Compound & Space group & measured & Method & Remark & Result \\
\hline
tetragonal silicon(IV) sulfide & - & - & r²SCAN & - & dω/dP of the highest-frequency phonon 7.5 cm-1/GPa; −d ln ω$_{max}$/d ln V 0.39; lowest Grüneisen parameter among modes from 50 cm-1 upward -0.08; bulk modulus (K) 29 GPa \\
Fe3Si & Fm-3m & - & r²SCAN & - & dω/dP of the highest-frequency phonon 3.1 cm-1/GPa; −d ln ω$_{max}$/d ln V 1.65; lowest Grüneisen parameter among modes from 50 cm-1 upward 1.65; bulk modulus (K) 184 GPa \\
intermetallic LuCoGa$_{5}$ & P4/mmm & - & r²SCAN & - & dω/dP of the highest-frequency phonon 5.0 cm-1/GPa; −d ln ω$_{max}$/d ln V 1.91; lowest Grüneisen parameter among modes from 50 cm-1 upward 1.1; bulk modulus (K) 101 GPa \\
Zn$_{4}$TeSe$_{3}$ & R3m & - & r2SCAN+rVV10 & - & dω/dP of the highest-frequency phonon 4.9 cm-1/GPa; −d ln ω$_{max}$/d ln V 1.29; lowest Grüneisen parameter among modes from 50 cm-1 upward -1.3; bulk modulus (K) 63 GPa \\
HfSnF$_{6}$ (hafnium tin fluoride) & Fm$\bar{3}$m & - & r²SCAN & - & dω/dP of the highest-frequency phonon 11.2 cm-1/GPa; −d ln ω$_{max}$/d ln V 0.99; lowest Grüneisen parameter among modes from 50 cm-1 upward -4.2; bulk modulus (K) 55 GPa \\
monoclinic hafnium(IV) oxide & P2$_{1}$/c & bulk modulus = 195 GPa (X-ray diffraction under pressure) & r²SCAN & - & dω/dP of the highest-frequency phonon 3.2 cm-1/GPa; −d ln ω$_{max}$/d ln V 0.81; bulk modulus (K) 195 GPa \\
La$_{2}$NiSnO$_{6}$ (lanthanum nickel tin oxide) & P2$_{1}$/c & - & r2SCAN+U & - & dω/dP of the highest-frequency phonon 6.7 cm-1/GPa; −d ln ω$_{max}$/d ln V 1.63; lowest Grüneisen parameter among modes from 50 cm-1 upward -0.57; bulk modulus (K) 158 GPa \\
yttrium oxytungstate (Y$_{2}$WO$_{6}$) & P2$_{1}$2$_{1}$2$_{1}$ & - & r²SCAN & - & dω/dP of the highest-frequency phonon 3.9 cm-1/GPa; −d ln ω$_{max}$/d ln V 0.69; lowest Grüneisen parameter among modes from 50 cm-1 upward -0.1; bulk modulus (K) 148 GPa \\
Sm$_{2}$OSeF$_{2}$ & P6$_{3}$/m & - & r²SCAN & - & dω/dP of the highest-frequency phonon 4.1 cm-1/GPa; −d ln ω$_{max}$/d ln V 0.73; lowest Grüneisen parameter among modes from 50 cm-1 upward 0.2; bulk modulus (K) 93 GPa \\
hafnium dodecaboride (HfB$_{12}$) & Fm$\bar{3}$m & - & r²SCAN & - & dω/dP of the highest-frequency phonon 5.5 cm-1/GPa; −d ln ω$_{max}$/d ln V 1.20; lowest Grüneisen parameter among modes from 50 cm-1 upward -0.65; bulk modulus (K) 242 GPa \\
CaCu$_{2}$Si$_{2}$ (calcium copper silicide) & I4/mmm & bulk modulus = 93 GPa & r²SCAN & - & dω/dP of the highest-frequency phonon 8.0 cm-1/GPa; −d ln ω$_{max}$/d ln V 1.98; lowest Grüneisen parameter among modes from 50 cm-1 upward 1.48; bulk modulus (K) 100 GPa \\
Gd$_{2}$Mo$_{2}$O$_{7}$ (gadolinium molybdenum oxide) & I4$_{1}$/a & Gd2Mo2O7 (Fd-3m): bulk modulus = 151.8 GPa (powder, 295 K, synchrotron XRD in a diamond anvil cell) & r2SCAN+U & - & dω/dP of the highest-frequency phonon 4.3 cm-1/GPa; −d ln ω$_{max}$/d ln V 1.14; lowest Grüneisen parameter among modes from 50 cm-1 upward 0.55; bulk modulus (K) 194 GPa \\
SrIr$_{2}$As$_{2}$ (strontium iridium arsenide) & I4/mmm & - & r²SCAN & - & dω/dP of the highest-frequency phonon 2.8 cm-1/GPa; −d ln ω$_{max}$/d ln V 0.96; lowest Grüneisen parameter among modes from 50 cm-1 upward 0.69; bulk modulus (K) 92 GPa \\
intermetallic Mg$_{2}$Au & Pnma & - & r²SCAN & - & dω/dP of the highest-frequency phonon 9.8 cm-1/GPa; −d ln ω$_{max}$/d ln V 2.00; lowest Grüneisen parameter among modes from 50 cm-1 upward -0.5; bulk modulus (K) 60 GPa \\
hexagonal close-packed nickel & - & Ni (fcc, Fm-3m): bulk modulus = 188 GPa (0 K) & r²SCAN & - & dω/dP of the highest-frequency phonon 3.1 cm-1/GPa; −d ln ω$_{max}$/d ln V 2.26; lowest Grüneisen parameter among modes from 50 cm-1 upward 0.6; bulk modulus (K) 213 GPa \\
Rb$_{2}$Hg$_{2}$PdBr$_{8}$ (rubidium mercury palladium bromide) & C2/m & - & r2SCAN+rVV10 & - & dω/dP of the highest-frequency phonon 6.1 cm-1/GPa; −d ln ω$_{max}$/d ln V 0.39; lowest Grüneisen parameter among modes from 50 cm-1 upward -0.19; bulk modulus (K) 16 GPa \\
γ-zirconium monohydride & - & - & r²SCAN & - & dω/dP of the highest-frequency phonon 13.4 cm-1/GPa; −d ln ω$_{max}$/d ln V 1.21; lowest Grüneisen parameter among modes from 50 cm-1 upward 1.0; bulk modulus (K) 118 GPa \\
intermetallic Pd$_{2}$In$_{3}$ & P$\bar{3}$m1 & - & r²SCAN & - & dω/dP of the highest-frequency phonon 3.8 cm-1/GPa; −d ln ω$_{max}$/d ln V 2.23; lowest Grüneisen parameter among modes from 50 cm-1 upward 1.6; bulk modulus (K) 106 GPa \\
Ba$_{2}$IrO$_{5}$ (barium iridium oxide) & Pnma & - & r²SCAN & - & dω/dP of the highest-frequency phonon 5.0 cm-1/GPa; −d ln ω$_{max}$/d ln V 0.60; lowest Grüneisen parameter among modes from 50 cm-1 upward 0.26; bulk modulus (K) 89 GPa \\
BaMn$_{3}$(PO$_{4}$)$_{3}$ & Imma & - & r2SCAN+U & - & dω/dP of the highest-frequency phonon 4.9 cm-1/GPa; −d ln ω$_{max}$/d ln V 0.45; lowest Grüneisen parameter among modes from 50 cm-1 upward -0.8; bulk modulus (K) 103 GPa \\
SrMg$_{2}$O$_{3}$ (strontium magnesium oxide) & Immm & - & r²SCAN & - & dω/dP of the highest-frequency phonon 7.7 cm-1/GPa; −d ln ω$_{max}$/d ln V 1.66; lowest Grüneisen parameter among modes from 50 cm-1 upward 0.37; bulk modulus (K) 122 GPa \\
Ti$_{3}$AlN (titanium aluminum nitride) & Pm$\bar{3}$m & - & r²SCAN & In frozen waves, with the same functional and other k-points, the mode nearest to the one at 118 cm⁻¹ lies at 137, so that frequency is doubtful & dω/dP of the highest-frequency phonon 6.9 cm-1/GPa; −d ln ω$_{max}$/d ln V 1.86; lowest Grüneisen parameter among modes from 50 cm-1 upward 1.17; bulk modulus (K) 173 GPa \\
alpha-AgSbS2 & C2/c & - & r²SCAN & - & dω/dP of the highest-frequency phonon -0.9 cm-1/GPa; −d ln ω$_{max}$/d ln V -0.07; lowest Grüneisen parameter among modes from 50 cm-1 upward -0.36; bulk modulus (K) 23 GPa \\
Ca$_{3}$SiO & Imma & - & r²SCAN & - & dω/dP of the highest-frequency phonon 9.9 cm-1/GPa; −d ln ω$_{max}$/d ln V 1.63; lowest Grüneisen parameter among modes from 50 cm-1 upward -1.6; bulk modulus (K) 65 GPa \\